Computed values

HSE gives Ru3AgNi2 (P3m1) a density of states N(E) averaged over approximately EF ± 0.2 eV of 0.407 states/eV per atom, a spin polarisation in the vicinity of the Fermi level of 5.86 % and a highest spin magnetic moment among all atomic sites of 1.144 μB.
GGA-PBEsol predicts that InAlAsSb (R3m) (remark: without LO-TO splitting) has a maximum zone-center phonon frequency (no LO-TO splitting) of 323 cm⁻¹.
GGA-PBEsol predicts that MgZrRuAg (P4mm) (on the lattice of MgZrRuRh) has a ρab (phonon-limited, 300 K) of 22.56 μΩ·cm, a c-axis electron-phonon resistivity at room temperature of 21.78 μΩ·cm, a λe-ph of 0.364 and an electron mean free path at room temperature of 6.292 nm.
HSE predicts that Cd4Zn2Se2TeS3 (P1) has a mean separation ⟨d⟩ between sulfur and its 4 closest neighbors of 2.512 Å.
r²SCAN gives K2Li2TiSe4 (C222) a lowest zone-center optical phonon frequency (negative if imaginary) of 30.52 cm⁻¹, an average electronic part of the relative permittivity of 4.003 and a long-wavelength index of refraction (isotropic average) of 2.001.
HSE gives ordered Ge0.25Si0.75 (I-42d) (-1.5% uniaxial strain along [100]) (remark: without LO-TO splitting) a maximum zone-center phonon frequency (no LO-TO splitting) of 514 cm⁻¹. As measured, Ge0.25Si0.75 (diamond-type random alloy, Fd-3m) has a highest zone-centre phonon of 502 cm⁻¹ (film, 300 K, Raman scattering).
PET-OMat-S (machine-learned potential) predicts that Nb4GePN2 (P-6m2) has a bulk modulus B0 of 197 GPa.
r²SCAN gives Y2S3 (R-3c) a calculated band gap Eg of 2.86 eV. Experimentally, Y2S3 (monoclinic, P21/m) has a band gap of 2.58 eV.
rVV10 predicts that HfGe3O8 (C2/m) has a calculated lowest direct bandgap of 1.993 eV.
r²SCAN predicts that Li6TePo2 (Immm) has a volume of 24.4 Å³ per atom.
PET-OMat-S (machine-learned potential) predicts that B3As2Sb (P3m1) has a ΔEf of 0.19 eV atom⁻¹.
GGA-PBEsol gives ZrMo2SiC4 (P3m1) (-1% biaxial strain in the (10-10) plane) (remark: without LO-TO splitting) a maximum zone-center phonon frequency (no LO-TO splitting) of 768 cm⁻¹.